Q: What does PBEsol give for Cs2Rb4Au6SbAs3 (Pm) (remark: doubtful)?
A: The hole mass (harmonic mean over directions) is 0.562 m_e.

Q: What does LDA give for a 2D slab of As2O3 (C2) (1-layer)?
A: The hole mass (harmonic mean over directions) is 1.171 m_e.

Q: What does PBEsol+D3 give for Sb4SiSe4S4 (Imm2) (remark: doubtful)?
A: The hole mass (harmonic mean over directions) is 0.524 m_e.

Task: estimate the r²SCAN-L result for a 2D slab of SnMgSi2O6 (R3) (1-layer) (remark: doubtful).
Answer: hole mass (harmonic mean over directions) 8.090 m_e

Task: estimate the PBEsol+D3(BJ) result for B5P2AsBi2 (P1).
Answer: hole mass (harmonic mean over directions) 0.369 m_e

Q: What does AM05 give for SnAu2SrS4 (I222)?
A: The hole mass (harmonic mean over directions) is 0.541 m_e.

Q: What does r²SCAN+rVV10 give for Sn4Ge4Se5Te3 (Pm)?
A: The hole mass (harmonic mean over directions) is 0.347 m_e.

Task: estimate the r²SCAN+D3(BJ) result for a 2D slab of Bi2BaF12 (P-1) (1-layer) (remark: doubtful).
Answer: hole mass (harmonic mean over directions) 6.924 m_e

Task: estimate the r2SCAN result for ScAsTe (Pnma) (remark: doubtful: the gap is so narrow that the bands may be inverted).
Answer: hole mass (harmonic mean over directions) 0.351 m_e

Task: estimate the LDA result for Mo4S2Te5Se (Pm).
Answer: hole mass (harmonic mean over directions) 1.493 m_e

Q: What does r2SCAN give for Cd7ZnHg2S4Se6 (Cm)?
A: The hole mass (harmonic mean over directions) is 0.227 m_e and the energy of mixing from HgZn4S2Se3 and HgCd4S2Se3 in the R3m structure is 2.429 meV/atom.

Q: What does LAK give for BiSn3LiTe5 (R3m)?
A: The hole mass (harmonic mean over directions) is 0.284 m_e.

Task: estimate the BEEF-vdW result for Sr3BeN2O (P4/mmm).
Answer: hole mass (harmonic mean over directions) 0.740 m_e

Q: What does PBEsol give for NiCa4S6 (R-3c) (remark: doubtful: the gap is so narrow that the bands may be inverted)?
A: The hole mass (harmonic mean over directions) is 0.605 m_e.

Task: estimate the r²SCAN+rVV10 result for Mo3Se3STe2 (Cm).
Answer: hole mass (harmonic mean over directions) 1.036 m_e, shear modulus (Hill average) 31.81 GPa, Young's modulus (Hill average) 77.58 GPa, energy of mixing from Mo3S4Te2 and Mo3Se4Te2 in the Cm structure 4.283 meV/atom and Poisson's ratio (Hill average) 0.219

Task: estimate the PBEsol result for Ta2YLaO8 (C2).
Answer: hole mass (harmonic mean over directions) 2.082 m_e, shear modulus (Hill average) 69.67 GPa, Young's modulus (Hill average) 181.6 GPa, highest zone-centre vibration of the computed cell 796.8 cm⁻¹, energy of mixing from YTaO4 and LaTaO4 in the C2/c structure 11.76 meV/atom and Poisson's ratio (Hill average) 0.303

Task: estimate the r²SCAN+D4+SOC result for ZnHgS2 (Pna21).
Answer: hole mass (harmonic mean over directions) 0.378 m_e

Q: What does r²SCAN+D3(BJ) give for Ca2AsH (P4/nmm)?
A: The hole mass (harmonic mean over directions) is 0.583 m_e.

Task: estimate the r²SCAN+D3(BJ) result for Sb2OSTe (C2/m).
Answer: hole mass (harmonic mean over directions) 0.327 m_e, shear modulus (Hill average) 17.13 GPa, Young's modulus (Hill average) 42.27 GPa and Poisson's ratio (Hill average) 0.234

Q: What does r²SCAN+D3(BJ) give for a sheet of GeBiTe3 (P-31m) (1 layer)?
A: The hole mass (harmonic mean over directions) is 0.671 m_e.

Q: What does LDA give for Al2Ga2InN5 (I4mm) (remark: doubtful: the gap is so narrow that the bands may be inverted)?
A: The hole mass (harmonic mean over directions) is 0.474 m_e.

When Nb2O5 (P2/m) is measured, the shear modulus is 58.5 GPa (polycrystal, 295 K, sonic resonance). When Nb2O5 (phase not stated) is measured, the Young's modulus is 150 GPa (ceramic, 293 K, hot pressed, approximate value).
Task: estimate the r2SCAN result for Nb2O5 (C2/m) (remark: doubtful: a label or description may not fit the structure that was computed).
Answer: hole mass (harmonic mean over directions) 1.208 m_e, shear modulus (Hill average) 24.83 GPa and Young's modulus (Hill average) 65.86 GPa

Task: estimate the HSE06 result for scheelite-type CaMoO4 (I41/a).
Answer: hole mass (harmonic mean over directions) 2.126 m_e

Q: What does r²SCAN+D3(BJ) give for a 2D slab of CdAt2 (R-3m) (2 monolayers)?
A: The hole mass (harmonic mean over directions) is 0.593 m_e.